Simulation summary

Ti2HfMoC4(010) in C2/m, No. 12 (film 6.2 angstroms in thickness) was studied in r²SCAN+SOC (remark: doubtful: it includes the strain energy of another functional's geometry), where its E_surf equals 3.3 J m-2. Ti3Ga2O in P4132 was studied in rev-vdW-DF2, where its N(E) within ~0.4 eV of E_F equals 0.493 states/eV per atom. Al-site Li (Li_Al) in B2 PdAl in Pm-3m, No. 221 (1-in-16 replacement) was studied in HSEsol, where its N(E) within ~0.4 eV of E_F equals 0.263 states/eV per atom. Within GGA-PBEsol, C substituting for N (next to 4 Hf and 2 Zr) in Hf3ZrN2 in C2/m (1 in 12) is found to have a substitution energy E_sub of 2.0 eV. Cd4S3Te(010) in Cm, No. 8 (film 8.5 angstroms in thickness) was studied in vdW-DF3-opt1, where its conduction band minimum below the vacuum level equals 4.4 eV. Ge-site Sb (Sb_Ge) in orthorhombic copper germanate (with 12.5% antimony) was studied in rVV10 (remark: not the ground state), where its total spin moment m_s of the cell equals 7.07 Bohr magnetons and its maximum local spin moment equals 0.621 Bohr magnetons. Y2Ir6B in Fm-3m was studied in PET-OMat-S (machine-learned potential), where its bulk elastic modulus equals 222 GPa. A neutral In vacancy in InGa3Se2S2 in P-3m1 (48-atom cell, from the pure elements) was studied in PET-OMat-S (machine-learned potential) (remark: doubtful: it includes the strain energy of another functional's geometry), where its formation energy E_f equals 2.3 eV. Within HSE, neutral Zr on the Bi site (Zr_Bi) in HfZrBi in I4mm, No. 107 (27-atom supercell, referenced to the pure elements) (remark: doubtful: it includes the strain energy of another functional's geometry) is found to have a formation energy E_f of 1.5 eV. Within HSE, Rb2PdCl3I(110) in Amm2, No. 38 (film 8.2 angstroms in thickness) is found to have an ionization potential (IP) of 6.1 eV. Zn substituting for Pd in PdNi3GeSi in P3m1 (1 in 6) was studied in r²SCAN, where its lattice parameter a equals 3.960 Å, its cell parameter along the c axis equals 5.286 Å, its mean distance between the dopant and its 14 nearest neighbours equals 2.660 Å and its ΔV_atom/V_atom equals -0.336 %. P-site C (C_P) (site 1 of 3) in Ta5NbAs3P3 in P3m1, No. 156 (1-in-9 replacement) was studied in r²SCAN, where its lattice parameter a equals 3.346 Å, its cell parameter along the c axis equals 20.24 Å, its mean distance between the dopant and its 6 nearest neighbours equals 2.369 Å and its ΔV_atom/V_atom equals -1.444 %. NiCu3Al(11-20) in R3m, No. 160 (film 9.1 angstroms in thickness) was studied in r²SCAN, where its computed electronic band gap equals 0.0 eV. Within r²SCAN, RbLiWO4(100) in I-4, No. 82 (film 11.5 angstroms in thickness) is found to have an ionization potential (IP) of 7.0 eV. HfPtNiZn in F-43m, No. 216 was studied in HSE, where its formation energy equals -0.7 eV/atom. LaTi2Ga4(100) in I4/mmm, No. 139 (film 13.7 angstroms in thickness) was studied in mBEEF, where its E_vac − E_F equals 4.4 eV. Within r²SCAN, Ni-site Al (Al_Ni) in ZrNi3S3 in R-3, No. 148 (1-in-12 replacement) (remark: doubtful: it includes the strain energy of another functional's geometry) is found to have a substitution energy E_sub of 0.0 eV. Sc2AlN3 in C2/m, No. 12 was studied in GGA-PBEsol, where its atomic volume equals 10 Å³ per atom. Within r²SCAN+SOC, Mg2La3Pt2AuIn in Amm2, No. 38 is found to have a N(E) within ~0.4 eV of E_F of 0.664 states/eV per atom. Sc4FeGa3 in P4/mmm was studied in r²SCAN, where its atomic volume equals 18 Å³ per atom. Ta3Fe in Pm-3n, No. 223 was studied in HISS, where its atomic volume equals 16 Å³ per atom. YFeF6(110) in Fm-3m, No. 225 (film 8.7 angstroms in thickness) was studied in LDA+U, where its net spin moment equals 0.6 Bohr magnetons per atom. Measurements on undoped GeBi4Te7 (P-3m1) find a band gap of 0.22 eV (0 K, intrinsic conductivity against temperature). Te-site Cl (Cl_Te) (site 2 of 4) in GeBi4Te7 in P-3m1, No. 164 (1-in-21 replacement) was studied in rMS-RPBEl, where its computed maximum gap around the Fermi energy equals 0.458 eV and its computed highest occupied to lowest unoccupied eigenvalue gap equals 0.000 eV. As measured, PbCu2O2 (C2/c) has a band gap of 1.7 eV (powder, optical measurement). PbCu2O2 in I4_1/amd, No. 141 was studied in GGA-PBEsol, where its computed electronic band gap equals 0.7 eV.